MoTi2Al6 (space group C222)
functional: SCAN
formation energy from the elements: -0.18 eV/atom

SbCl3 (antimonous chloride) (space group R-3, No. 148), at a pressure of 1 GPa
functional: DFT-LDA
harmonic mean of the directional hole effective masses: 1.673 mₑ

Ga6AlYN8 (space group C2/m, No. 12)
functional: SevenNet-0 (machine-learned potential)
formation energy from the elements: -0.40 eV/atom

MoNbTi2S8 (space group C2/m, No. 12)
functional: GFN1-xTB (tight binding)
density of states N(E) averaged over approximately EF ± 0.4 eV: 0.927 states/eV per atom
GH: 17.40 GPa
modulus of elasticity (Hill average): 43.12 GPa

CuCd (space group Amm2, No. 38), keeping the AuCu lattice
functional: DFT-LDA
density of states N(E) averaged over approximately EF ± 0.2 eV: 0.291 states/eV per atom
average vF: 12.68 10⁵ m/s

Bi2CuLiS6 (space group R3, No. 146)
functional: DFT (PBE)
density of states N(E) averaged over approximately EF ± 0.2 eV: 0.827 states/eV per atom
c11: 59.78 GPa
c12: 49.01 GPa
c13: 39.90 GPa
c33: 64.48 GPa
c44: 5.92 GPa

Ca2CuO2Cl2 (CCOC) (space group I4/mmm, No. 139)
functional: PBE+D3(BJ)
V/N: 15.9 Å³ per atom
experiment: volume 15.99 Å³/atom (diffraction)

Ni2PtIrSi4 (space group Pm, No. 6), uniaxial [001] strain of +1%
functional: DFT (PBEsol)
density of states N(E) averaged over approximately EF ± 0.2 eV: 0.273 states/eV per atom
E_strained − E_unstrained: 0.801 meV atom⁻¹
stress along the uniaxial loading direction (positive for tension): 1.878 GPa